Simulation summary

At the DFT (LDA) level, Ga2Ru2YB (space group P4/mmm, #123) shows a mean density of states in a window of roughly ±0.2 eV centred on E_F of 0.327 states/eV per atom. At the DFT-PBEsol level, 4H-Ag (space group P63/mmc) (-1.2% uniaxial strain along [11-20]) shows a mean density of states in a window of roughly ±0.2 eV centred on E_F of 0.273 states/eV per atom, an average Fermi velocity of 13.56 10⁵ m/s and a uniaxial stress (tension positive) of -1.201 GPa. According to DFT-r2SCAN, HgBeZn2S4 (space group R3m) (remark: without LO-TO splitting) has a maximum zone-center phonon frequency (no LO-TO splitting) of 597 cm^-1. According to DFT (LDA), CdAs2 (space group I4122, #98) (-0.8% [001] uniaxial strain) has a volume of 24 Å³ per atom. According to rVV10, GaClBrI (space group P21/m, #11) (remark: doubtful) has a hole eff. mass (directional harmonic avg.) of 1.913 m_e. According to DFT-r2SCAN, B2NP (space group P-4m2, #115) (+1% (001) biaxial strain) has a ΔE vs. the undeformed cell of 2.587 meV atom⁻¹ and an average in-plane normal stress (+ tensile, − compressive) of 4.991 GPa. At the DFT-PBEsol level, Au4Ag4Ge (space group I4/mmm, #139) (remark: without LO-TO splitting) shows a maximum zone-center phonon frequency (no LO-TO splitting) of 152 cm^-1. According to EAM (force field), Pd4Au (space group Immm) (+1.5% biaxial strain in the (010) plane) has a volume of 15 Å³ per atom. Measurements on MgTiO3 (R-3) find a longitudinal speed of sound of 8.38 km/s (ilmenite structure, polycrystal), a transverse speed of sound of 4.49 km/s (ilmenite structure, polycrystal) and a Debye temperature of 687 K (from elastic constants, from the density and sound velocities measured by Liebermann). According to DFT-r2SCAN, geikielite (MgTiO3) (space group R-3) has a C44 of 89.14 GPa, a ν_VRH of 0.274, a speed of sound (longitudinal, polycrystalline) of 8.951 km s⁻¹, a speed of sound (shear waves, polycrystal) of 4.992 km s⁻¹ and a Debye characteristic temperature from elastic data of 762.3 K. According to DFT-HSE06, AgYS2 (space group P-3m1, #164) has a ΔE_f of -1.5 eV per atom. At the DFT-PBEsol level, Ga2Rh3Ca (space group P6/mmm, #191) shows a C44 of 80.40 GPa, a ħω_p (directional average) of 5.175 eV, an ab-plane unscreened plasma frequency of 3.383 eV, a c-axis unscreened plasma energy of 7.579 eV, an orientationally averaged ρλ figure of merit of 11.88 10⁻¹⁶ Ω m² and a basal-plane ρλ of 22.07 10⁻¹⁶ Ω m². According to DFT-HSE06, In4BAs4Sb (space group R3m, #160) has a ΔE_f of -0.1 eV per atom.